Pb5SSe2Te2 (space group #166), R-3m order with 43% unlike pairs
functional: MACE-MPA-0 (machine-learned potential)
E_form: -0.50 eV/atom

AlCuAu2Te4 (space group #1)
functional: rev-vdW-DF2
remark: doubtful: it includes the strain energy of another functional's geometry
E_form: -0.11 eV/atom

In2Al6As7Bi (space group #156)
functional: r2SCAN
E_form: -0.44 eV/atom

beryllium telluride (space group #216), +2.4% uniaxial strain along [110], other dimensions held
functional: PBEsol
computed direct band gap: 3.390 eV
experiment: unstrained BeTe (F-43m): smallest direct gap 4.2 eV

TaMnAl2 (space group P4/mmm)
functional: LDA
E_form: -0.20 eV/atom

beta-zirconium monosilicide (space group #63), +0.75% uniaxial strain along [100]
functional: r2SCAN
unit cell dimension a: 3.802 angstrom
lattice parameter b: 9.938 angstrom
unit cell dimension c: 3.744 angstrom
density: 5.603 g/cm^3
mean nearest-neighbor separation: 2.592 angstrom
smallest first-neighbour distance of silicon: 2.436 angstrom
experiment: ZrSi (Cmcm): a = 3.764, b = 9.917, c = 3.748 Å (diffraction, on the paper's own axes); unstrained ZrSi (Pnma): density 5.6 g/cm³

SnIn2BaO6 (space group #148)
functional: SevenNet-0 (machine-learned potential)
Voigt–Reuss–Hill shear modulus: 34.61 GPa
Young's modulus (Voigt–Reuss–Hill average): 90.55 GPa
second-order elastic constant C11: 185.3 GPa
second-order elastic constant C12: 77.59 GPa
second-order elastic constant C13: 34.94 GPa
second-order elastic constant C33: 96.64 GPa

ScCuBe2Te4 (space group #5)
functional: PBEsol
energy relative to the I-42m ordering: -7.818 meV/atom

Ru4CoCu3Al8 (space group Amm2)
functional: PET-OMat-S (machine-learned potential)
volume: 13.3 Å3/atom

PbEr3B (space group #221)
functional: PET-OMat-S (machine-learned potential)
E_form: -0.42 eV/atom

InAuSc2 (space group #123)
functional: HISS+SOC
computed band gap: 0.00 eV

Al2Ti5C3 (space group #166), +2% uniaxial strain along [11-20], other dimensions held
functional: HSE06
average DOS within approximately ±0.2 eV of the Fermi level: 0.228 states/eV per atom
E_strain: 5.887 meV/atom
uniaxial stress σ (positive in tension): 7.106 GPa